Formula	Space group	Case	Functional	Volume [Å3/atom]	experiment
Fe₅Al₃	No. 65	under uniaxial strain of -1.5% in the [001] direction	DFT (LDA)	10.7	-
In₇GaSe₄S₄	No. 156	under uniaxial strain of -1.5% in the [0001] direction	r²SCAN+D3(BJ)	27.1	-
ordered Sn₀.₅Ge₀.₅Pb₂	No. 8	at 4 GPa	DFT-PBEsol	33.5	-
Sb₂Se₂Te	No. 166	under uniaxial strain of +2% in the [0001] direction	r²SCAN+D4	29.4	unstrained Sb2Se2Te (R3m): volume = 28.79 Å³/atom (diffraction)
Fe₂InSi	No. 123	ferromagnetic configuration	TM	12.7	-
BaPt₃Cu₂	No. 191	-	r²SCAN+SOC	18.0	-
Ta₃Mo₅	No. 44	(100) biaxial strain, ε = +1%	DFT-r2SCAN	16.7	-
ZnS	P63mc	at 10 GPa	DFT-PBEsol	17.4	ZnS (16-layer polytype, P63mc) at ambient pressure: volume = 19.78 Å³/atom (diffraction)
Ga₂AlNAs₂	No. 156	-	BEEF-vdW	19.8	-
SrFe₂Se₄	No. 87	(001) biaxial strain, ε = +0.8%	DFT-PBEsol	21.5	-
Y₄Ir₃Au	No. 123	at 6 GPa	DFT-r2SCAN	19.8	-
molybdenum tetraboride (MoB₄)	No. 71	-	DFT-r2SCAN	8.5	-
Li3Zn	Fm-3m	-	DFT-PBEsol	15.9	-
Ta₈In	No. 139	-	PET-OMat-S (machine-learned potential)	18.7	-
silver (Ag)	No. 225	-	DFT-r2SCAN	17.3	volume = 17.05 Å³/atom (293 K, diffraction)
antiperovskite Sc₃InN	-	under uniaxial strain of +1.5% in the [001] direction	mBEEF	18.1	unstrained Sc3InN (Pm-3m): volume = 17.60 Å³/atom (diffraction)
Pd₅Si₂	No. 15	-	DFT-r2SCAN	14.7	-
Al4NP2Sb	P3m1	-	mBEEF	19.6	-
C₄H₂₀Cl₆Ir₂O₆	No. 2	(001) biaxial strain, ε = -0.8%	SevenNet-0+D3(BJ) (machine-learned potential)	11.0	-
AgCu₃Zn₄	No. 123	-	r²SCAN+D3(BJ)	12.9	-
MoF6	P-31m	at 1.5 GPa	HSE06+D3	13.6	MoF6 (Pnma) at ambient pressure: volume = 14.16 Å³/atom (diffraction)
CrAg₃	No. 221	-	DFT-PBEsol	16.5	-
Pb2CaB2Se6	C2/m	-	DFT-r2SCAN	27.1	-
Pd₄Ni₃Sn₂	No. 12	-	DFT-HSE06	14.4	-
C14H4Te12	P-1	-	HSE06+D3	21.8	-
Pb3ZnS2Te2	P3m1	-	DFT-PBEsol	34.4	-
C₁₀H₈N₂S₂	No. 14	at 2 GPa	r²SCAN+D3(BJ)	9.4	C10H8N2S2 (P21/c) at ambient pressure: volume = 10.94 Å³/atom (153 K, diffraction)
CaRhFeAsP	No. 44	-	DFT-r2SCAN	16.8	-
Al8Sb7As	Fmm2	-	MS0	28.8	-
PbPtO₃	No. 63	-	MACE-MPA-0+D3(BJ) (machine-learned potential)	13.4	-
Co₃Ir	No. 71	-	DFT-PBEsol	11.6	-
CaZrTeO₆	No. 149	-	BEEF-vdW	14.3	-